Simulation summary

CoRuGeSi [P2_1, No. 4] by PET-OMat-S (machine-learned potential) (remark: without LO-TO splitting) => highest optical phonon frequency at Γ 422 cm^-1
CdHgBr4, 2D sheet by HSE06 hybrid DFT => theoretical direct band gap 3.253 eV
Fe3Co [Cmmm, No. 65], uniaxial strain ε = -1.5% along [001] by MEAM (force field) => average volume per atom 12 Å³/atom
CoSi [Pnma, No. 62] by GGA-PBEsol => theoretical band gap 0.0 eV
beta-quartz SiO2, [1-100] axis strained by +1.5%, remaining dimensions unchanged by r2SCAN meta-GGA => electron effective mass 0.52 m₀; vs expt.: SiO2 (amorphous): electron mass 0.5 m_e (film, tunnelling effective mass, thermally grown thin oxide, Fowler-Nordheim tunnelling)
BaAl2HfO6 [P4/mmm, No. 123], at 5 GPa by revTPSS (remark: doubtful) => direction-averaged hole mass m_h (harmonic mean) 1.792 m₀
TiSSe [R3m], on the lattice of MoSSe by DFT-LDA => electronic density of states near the Fermi level (within about 0.2 eV) 0.452 states/eV per atom, average v_F 2.134 10⁵ m/s
4H-SiC [P63mc], +1% biaxial strain in the (0001) plane, other dimensions held by HSE06@PBE => theoretical direct band gap 4.433 eV; vs expt.: unstrained SiC (cubic, F-43m): smallest direct gap 6.0 eV (300 K)
K2BaSi4 [Ima2, No. 46], uniaxial strain ε = +1.6% along [010] by GGA-PBE => theoretical band gap 1.2 eV
Hf2MoMnAl2 [Amm2, No. 38], ε_biax = +1% in the (010) plane by GGA-PBE => average volume per atom 17 Å³/atom
GeSi3O8 [P2/m, No. 10], ε_biax = +1% in the (001) plane by rigid-ion Morse (force field) => average volume per atom 9 Å³/atom
Ba3ZrSn2O9 [Cmmm, No. 65] by SevenNet-0 (machine-learned potential) => average volume per atom 15 Å³/atom
TaTe2 [Pa-3] by AM05 => average volume per atom 26 Å³/atom; vs expt.: TaTe2 (C2/m): volume 26.32 Å³/atom (diffraction)
Ni2BiBr [P-4m2, No. 115] by GGA-PBEsol (remark: without LO-TO splitting) => highest optical phonon frequency at Γ 242 cm^-1
ZrTaNb4N6 [C2/m, No. 12] by r2SCAN meta-GGA => d_min(Nb–first shell) 2.176 Å, longest Nb–X distance (X = first-shell neighbor) 2.387 Å
MnAl [Pm-3m, No. 221] by MS2 => electronic density of states near the Fermi level (within about 0.2 eV) 0.762 states/eV per atom, average v_F 3.351 10⁵ m/s, spin polarization ratio near the Fermi energy -86.91 %, max. atomic spin moment m_s 1.876 Bohr magnetons; vs expt.: MnAl (τ, P4/mmm): ordered moment 1.94 μB (for Mn)
HfTiO4 [P-421m] by GGA-PBEsol => theoretical direct band gap 2.413 eV
ScPb2NbO6 [Pmm2], -3% biaxial strain in the (010) plane by GGA-PBE => longest Sc–X distance (X = first-shell neighbor) 2.194 Å, ε_⊥ (normal to the (010) plane) 2.199 %
MnSO4 [Cmcm], +0.8% uniaxial strain along [010] by GGA-PBE => longest S–X distance (X = first-shell neighbor) 1.513 Å, average Poisson strain -0.193 %
Zn4SeS3 [P-43m] by HSEsol => theoretical band gap 3.0 eV
MgZnNI [R3m] by PBE+D3 => theoretical band gap 0.0 eV
HfZrO4 [P-4m2, No. 115], [001], [110] shear strain component = +4.5% by GGA-PBEsol (remark: without LO-TO splitting) => highest optical phonon frequency at Γ 658 cm^-1
SiGeO4 [Pnc2, No. 30] by LAK (remark: doubtful) => direction-averaged hole mass m_h (harmonic mean) 1.031 m₀
SbGaPAs [P3m1, No. 156] by GGA-PBEsol => theoretical band gap 0.0 eV